We ran GGA-PBEsol on CuCNS [P63mc] (+0.5% biaxial strain in the (10-10) plane) and found that its cell volume per atom is 16.7 Å^3/atom. As measured, unstrained CuCNS (Pbca) has a volume of 16.53 Å³/atom (diffraction).
When Ti4Cr4C3N [I4mm] is calculated with GGA-PBEsol, the cell volume per atom is 10.5 Å^3/atom.
We ran HSE06 hybrid DFT on Zr3ScIn2Al2 intermetallic [I4mm] and found that its cell volume per atom is 20.5 Å^3/atom.
When Pt3Te5Se [R3] is calculated with r²SCAN+D3(BJ), the cell volume per atom is 24.2 Å^3/atom.
We ran PET-OMAD-S (machine-learned potential) on BaZnAgGe2 [I-4m2] and found that its cell volume per atom is 21.6 Å^3/atom.
When ZrGe [Cmcm] (-3% biaxial strain in the (001) plane) is calculated with HSE12, the cell volume per atom is 17.9 Å^3/atom.
When GaAl2As2Sb [I-4m2] (at a pressure of 6 GPa) is calculated with r2SCAN meta-GGA, the cell volume per atom is 23.1 Å^3/atom.
When tin silicide (SnSi3) [Pmma] (uniaxially strained by -2% along [001]) is calculated with PET-OMat-S (machine-learned potential), the cell volume per atom is 23.6 Å^3/atom.
We ran MACE-MPA-0 (machine-learned potential) on SrCdOSe [P6_3mc] and found that its cell volume per atom is 23.7 Å^3/atom.
We ran SevenNet-l3i5 (machine-learned potential) on Y6SbO12 [R-3] and found that its cell volume per atom is 14.0 Å^3/atom.
When Ba2InBiO6 [R-3] is calculated with MACE-MPA-0 (machine-learned potential), the cell volume per atom is 15.9 Å^3/atom.
We ran GGA-PBEsol on sodium tantalum nitride (NaTaN2) [R-3m] and found that its cell volume per atom is 11.8 Å^3/atom.
We ran SevenNet-0 (machine-learned potential) on open-framework silicon (Si24) [Cmcm] ((010) in-plane biaxial strain of +0.5%) and found that its cell volume per atom is 22.1 Å^3/atom. Experimentally, unstrained Si (Fd-3m) has a volume of 20.02 Å³/atom (300 K, diffraction).
When alpha-magnesium sesquicarbide is calculated with vdW-DF, the cell volume per atom is 13.2 Å^3/atom.
When Au7Si [Fm-3m] is calculated with rSCAN, the cell volume per atom is 17.5 Å^3/atom.
We ran GGA-PBEsol on potassium copper phosphide (KCu4P3) [R-3m] and found that its cell volume per atom is 16.9 Å^3/atom.
We ran r2SCAN meta-GGA on Nb3Ti4Mo intermetallic [P4/mmm] and found that its cell volume per atom is 17.0 Å^3/atom.
When HfSc3Ta4Ga4 intermetallic [I4mm] (uniaxially strained by -3% along [100]) is calculated with HSE06 hybrid DFT, the cell volume per atom is 18.9 Å^3/atom.
When Y2BiO2 [I4/mmm] (+4.5% uniaxial strain along [100]) is calculated with GGA-PBEsol, the cell volume per atom is 19.9 Å^3/atom.
We ran r²SCAN+SOC on Ca4S3Se [P4/mmm] (at a pressure of 0.5 GPa) and found that its cell volume per atom is 23.7 Å^3/atom.
We ran MS-B86bl on TiSi3C4 [P3m1] (+2.4% uniaxial strain along [0001]) and found that its cell volume per atom is 11.4 Å^3/atom.
We ran HSE06 hybrid DFT on rubidium magnesium silver telluride (RbMgAgTe2) [I-4m2] and found that its cell volume per atom is 32.6 Å^3/atom.
When Hg4Cu4As3P [I4mm] is calculated with vdW-DF3-opt2, the cell volume per atom is 18.4 Å^3/atom.
We ran GGA-PBEsol on La3CoSn intermetallic [Pm-3m] and found that its cell volume per atom is 28.3 Å^3/atom.